Task: estimate the PBE result for cubic perovskite CsPbF3.
Answer: a 4.900 Å, density ρ 5.603 g/cm³, mean distance to the closest neighbouring atom 2.653 Å and avg. distance from Pb to its 6 NNs 2.450 Å
When it is measured, a = 4.8 Å (diffraction) and the density is 6 g/cm³.

Task: estimate the PBEsol result for InBNAs (R3m).
Answer: D(E) averaged from about 0.4 eV below to about 0.4 eV above EF 0.042 states/eV per atom

Task: estimate the PBE result for MnNi3Al4 (P4/mmm).
Answer: net spin moment 0.24 μB/atom

Task: estimate the rev-vdW-DF2 result for a freestanding sheet of MoS2 (remark: doubtful: it includes the strain energy of another functional's geometry).
Answer: ΔEf -0.97 eV per atom

Task: estimate the vdW-DF2 result for HfCo2 (Fd-3m).
Answer: ΔEf -0.33 eV per atom
As measured, it has a formation enthalpy of -118.2 kJ/mol (298 K, direct synthesis calorimetry).

Q: What does PBEsol give for MgCdHg2Te4 (Pm) (1 + 1 superlattice) (remark: doubtful: the gap is so narrow that the bands may be crossed or inverted)?
A: The theoretical electronic band gap is 0.07 eV.

Task: estimate the r2SCAN result for a freestanding sheet of InTe (two layers, turned 180°, Te over a hollow).
Answer: electron affinity (EA) 3.86 eV

Task: estimate the PET-OMat-S (machine-learned potential) result for RuRhCoNi (Pc) (2 + 2 superlattice).
Answer: ΔEf 0.10 eV per atom

Q: What does HSEsol give for a sheet of Bi2Te3 (two layers, turned 180°, Te over Te)?
A: The theoretical direct gap Eg,dir is 1.298 eV.

Q: What does WC give for Ag2In5Sn (P4mm)?
A: The D(E) averaged from about 0.4 eV below to about 0.4 eV above EF is 0.399 states/eV per atom.

Task: estimate the PBE result for TiCrCoNiSb2 (R3m) (1 + 1 superlattice).
Answer: D(E) averaged from about 0.4 eV below to about 0.4 eV above EF 0.517 states/eV per atom, spin polarization near the Fermi level 84.14 % and highest spin moment of any atom 3.560 μB

Task: estimate the rigid-ion Morse (force field) result for MgZnO2 (P3m1) (2 + 2 superlattice).
Answer: average volume per atom 11.8 Å^3/atom

Task: estimate the HSE06 result for a freestanding sheet of WSSe (two layers, parallel, S over Se) (remark: doubtful).
Answer: electron affinity (EA) 3.12 eV

Task: estimate the rev-vdW-DF2 result for a sheet of HgGeSe2 (two layers, turned 180°, Se over a hollow) (remark: doubtful).
Answer: work function φ 5.75 eV

Q: What does rev-vdW-DF2 give for a freestanding sheet of NbSe2 (two layers, turned 180°, Se over Se)?
A: The work function φ is 5.76 eV.

Q: What does PET-MAD-S 1.6 (machine-learned potential) give for Ti2SiGe (Pmmm)?
A: The incompressibility is 125 GPa.

Task: estimate the PBEsol0 result for Cd2AsCl (P3m1).
Answer: theoretical electronic band gap 0.00 eV

Q: What does PBEsol give for V6NiSi (Pm-3) (1 + 1 superlattice)?
A: The theoretical electronic band gap is 0.00 eV.

Q: What does PBE+D3(BJ) give for a sheet of TiS2 (two layers, parallel, S over S)?
A: The work function φ is 5.80 eV.

Q: What does vdW-DF-cx give for a freestanding sheet of Bi2SeTe2 (two layers, parallel, Te over Se)?
A: The theoretical direct gap Eg,dir is 0.606 eV.

Task: estimate the MACE-MPA-0 (machine-learned potential) result for CoNiTe4 (P-3m1) (1 + 1 superlattice).
Answer: ΔEf -0.25 eV per atom

Task: estimate the PBE result for Ti4AlGaC2 (P-6m2) (1 + 1 superlattice).
Answer: D(E) averaged from about 0.4 eV below to about 0.4 eV above EF 0.383 states/eV per atom

Task: estimate the PBEsol result for Sc2AlInN4 (Pmma) (2 + 2 superlattice).
Answer: me* 0.55 mₑ

Task: estimate the PBEsol result for GaB2N3 (P3m1).
Answer: average volume per atom 7.6 Å^3/atom

Task: estimate the PBEsol result for NbReP2 (Pmm2).
Answer: ΔEf -0.68 eV per atom

Q: What does rev-vdW-DF2 give for a freestanding sheet of GeBrI (two layers, turned 180°, I over Br) (remark: doubtful)?
A: The ionization potential is 6.56 eV.

Task: estimate the MS2 result for Li2InAs (P4/mmm).
Answer: D(E) averaged from about 0.4 eV below to about 0.4 eV above EF 0.297 states/eV per atom

Q: What does MACE-MPA-0 (machine-learned potential) give for TaNb3N4 (Pmm2)?
A: The average volume per atom is 10.9 Å^3/atom.

Q: What does HSE06@PBE give for zinc-blende GaN (F-43m)?
A: The theoretical electronic band gap is 2.74 eV.
In experiments on GaN (F-43m), the band gap is 3.3 eV (zincblende, 0 K).

Q: What does LDA give for a freestanding sheet of GeSb2STe3 (two layers, parallel, Te over Sb) (remark: doubtful: the k-mesh, or the interpolation on it, may be too coarse)?
A: The work function φ is 4.44 eV.

Q: What does PBEsol give for LiSbS3 (R3c)?
A: The me* is 0.54 mₑ.

Task: estimate the r2SCAN result for PdNiTe4 (P2/m).
Answer: D(E) averaged from about 0.4 eV below to about 0.4 eV above EF 0.474 states/eV per atom